We ran DFT (PBEsol) on B3 BeSe (-2.25% (001) biaxial strain) and found that its atomic volume is 16.4 Å3/atom.
In experiments on Al (Fm-3m) at ambient pressure, the plasma energy is 14.98 eV and the product of resistivity and mean free path is 7.6 10⁻¹⁶ Ω m² (single crystal, by Fuchs' model, residual resistivity against thickness). When alpha-Al (under 12 GPa pressure) is calculated with DFT (r2SCAN), the density of electronic states g(E) within roughly 0.2 eV on either side of the Fermi level is 0.313 states/eV per atom, the ⟨vF⟩ is 15.77 10⁵ m/s, the polarization-averaged intraband plasma energy is 12.47 eV and the directionally averaged resistivity–mean free path product is 5.501 10⁻¹⁶ Ω m².
We ran DFT (r2SCAN) on Hf₂CP in R-3m, no. 166 and found that its computed Eg is 0.00 eV.
We ran PET-OMAD-S (machine-learned potential) on In₂AlNAs₂ in I-4m2, no. 119 (remark: without LO-TO splitting) and found that its highest-frequency Γ mode without LO–TO splitting is 420 cm⁻¹.
When cubic BaF2 in Fm-3m (-1.5% uniaxial strain along [110]) is calculated with DFT (PBEsol) (remark: doubtful), the reciprocal of the direction-averaged inverse hole effective mass is 3.540 mₑ.
When BaCd2P2 in P-3m1 is calculated with PET-OMat-S+D3(BJ) (machine-learned potential), the E_f is -0.59 eV per atom.
Experiment gives BP (adamantine, F-43m) at ambient pressure a band gap of 2.0 eV (300 K). We ran HSE06@PBE on wurtzite BP (under 8 GPa pressure) and found that its computed Eg is 1.46 eV.
When TiSb₂ (titanium antimonide) in I4/mcm, no. 140 is calculated with DFT (r2SCAN), the density of electronic states g(E) within roughly 0.4 eV on either side of the Fermi level is 0.342 states/eV per atom.
When moissanite-6H (SiC) (initial symmetry P63mc) is calculated with PET-MAD-S 1.6+D3(BJ) (machine-learned potential), the total energy per atom referenced to the zinc-blende (B3) structure is 3.05 meV per atom.
When ordered Sc₀.₅Ga₀.₅N in R-3m, no. 166 (+1% (0001) biaxial strain) is calculated with PBEsol on HSE06 bands + SOC (remark: doubtful), the mean mobility of electrons over crystal directions at room temperature is 256.7 cm²/Vs, the 300 K electron mobility averaged within the strain plane is 250.5 cm²/Vs, the mobility of electrons along the normal to the strained plane at room temperature is 269.2 cm²/Vs, the one-third of the trace of the hole mobility tensor at room temperature is 108.2 cm²/Vs, the ⟨μh⟩ in the strained plane (300 K) is 44.97 cm²/Vs and the hole mobility μh normal to the plane of strain at room temperature is 234.5 cm²/Vs.
We ran DFT (PBEsol) on fluorite-type AuGa₂ (under 10 GPa pressure) and found that its lowest zone-center optical phonon frequency (negative if imaginary) is 170.9 cm⁻¹ and its electronic MFP λe (T = 300 K) is 13.28 nm.
When ordered Ta₀.₅Nb₀.₅B in P-6m2, no. 187 is calculated with DFT (r2SCAN), the out-of-plane (c-axis) ρλ product is 24.80 10⁻¹⁶ Ω m².